La3YO6 in Pm, under biaxial strain of -1% in the (001) plane / BLYP (remark: doubtful) / hole mass (harmonic mean over directions): 2.463 m_e
CrSnTe3, nanosheet / HSE03 / largest spin moment on one atom: 3.370 μB
CoPd in P3m1, without spin polarization / WC (remark: doubtful: it includes the strain energy of another functional's geometry) / energy relative to the ferromagnetic start: 318.8 meV per Co atom
Rb2TeCl3Br3 in R3m, lattice fixed to that of K2TeCl3Br3 / HSE03 / theoretical smallest direct gap: 2.993 eV
zinc blende InN / PBE (remark: doubtful: it includes the strain energy of another functional's geometry) / energy relative to the wurtzite structure: 9.65 meV/atom
CdHgZnSe3 in Imm2 / PBE / volume: 28.1 Å³/atom
Co2Cu in I4/mmm / PBEsol / density of states within about 0.2 eV of the Fermi level: 1.334 states/eV per atom / mean Fermi velocity: 2.496 10⁵ m/s / spin polarisation near the Fermi level: -79.27 % / largest spin moment on one atom: 1.689 μB
PbSnNF in Amm2 / LDA (remark: doubtful; without LO-TO splitting) / highest zone-center phonon frequency: 579 cm-1
GaVSe4 in Cmmm / LDA / density of states within about 0.2 eV of the Fermi level: 0.573 states/eV per atom / largest spin moment on one atom: 0.000 μB
H4PF in P6_3mc / PBE (remark: without LO-TO splitting) / highest zone-center phonon frequency: 2179 cm-1
TaAs in I41md, -2.25% biaxial strain in the (001) plane, other dimensions held / PBE / energy relative to the unstrained cell: 25.90 meV/atom / mean in-plane stress, positive in tension: -10.94 GPa
Hf2Mo5N7 in C2/m / PBE / bulk modulus: 236 GPa
ZrCo6Ge3Si3 in P-6m2, uniaxial [1-100] strain of +1.6%, laterally clamped / PBEsol / theoretical band gap: 0.00 eV
CaBe2As2 in P-3m1, -2% [0001] uniaxial strain / r2SCAN / mean transverse strain: 0.377 %
TiSiO4 in I4_1md / PBEsol / mean electron effective mass: 1.88 m_e
ordered Sn0.5Ge0.5Se in R-3m, +0.75% [1-100] uniaxial strain / PET-OMAD-S (machine-learned potential) / volume: 23.8 Å³/atom
Sc4Al3N7 in Immm, under biaxial strain of -2.4% in the (001) plane / MACE-MPA-0 (machine-learned potential) / energy relative to the unstrained cell: 19.23 meV/atom / mean in-plane stress, positive in tension: -12.93 GPa
ScBiMn2O6 in R3, +2.4% [0001] uniaxial strain / PBE / net magnetic moment: 0.80 μB/atom
CsTi2CP in P4mm / PBEsol / volume: 23.8 Å³/atom
galena (PbS) / GW (G0W0 from PBE) / theoretical band gap: 0.65 eV; vs measured: band gap 0.41 eV (bulk)
TaWS4 in Cm / PBE (remark: doubtful: the average over energy may be far from the value at the Fermi level itself, and can even change the other way) / density of states within about 0.4 eV of the Fermi level: 0.318 states/eV per atom
GeSi2O6 in C222 / HSE06@PBE / theoretical band gap: 6.57 eV
ordered Cd0.5Zn0.5Te in Pmc2_1 / Stillinger-Weber (force field) (remark: without LO-TO splitting) / highest zone-center phonon frequency: 265 cm-1
hexagonal WSi2 in P6222 / HSE06 / theoretical band gap: 0.46 eV; vs measured: WSi2 (hexagonal, P6222): band gap 0.4 eV (film, thermal gap from intrinsic region above 800 K, metastable phase, sheet resistivity vs temperature)
Ti in P6/mmm / GFN1-xTB (tight binding) / lowest optical phonon at the zone centre (negative if imaginary): -35.09 cm⁻¹
HfSSe in P3m1, under biaxial strain of -2.4% in the (0001) plane / rev-vdW-DF2 / energy relative to the unstrained cell: 13.80 meV/atom / mean in-plane stress, positive in tension: -4.072 GPa
Sn2BiNbO6 in Pmm2 / PBE / theoretical smallest direct gap: 1.764 eV
GeSi3C3Sn in P3m1 / rev-vdW-DF2 / lattice constant a: 3.218 Å / lattice constant c: 25.40 Å / density: 4.544 g/cm³ / mean distance to the nearest neighbour: 2.002 Å / shortest distance from Sn to its first shell of neighbours: 2.052 Å / longest distance from Sn to its first shell of neighbours: 2.269 Å
PbCdSe2 in R3m / SevenNet-l3i5 (machine-learned potential) / volume: 34.9 Å³/atom
NiO in P42/mnm, on the lattice of ZnO / PBEsol / density of states within about 0.2 eV of the Fermi level: 0.910 states/eV per atom / spin polarisation near the Fermi level: -64.48 % / largest spin moment on one atom: 1.474 μB; vs measured: unstrained NiO (rocksalt (cubic), antiferromagnetic, Fm-3m): ordered moment 1.77 μB (for Ni)
In2GaSbN4 in Cm / PBE / mean distance from the Sb site to its 4 nearest neighbours: 2.310 Å
Cs2SnGeI6 in P4/mmm / PBEsol / lattice constant a: 6.018 Å / lattice constant c: 11.99 Å / density: 4.659 g/cm³ / mean distance to the nearest neighbour: 3.210 Å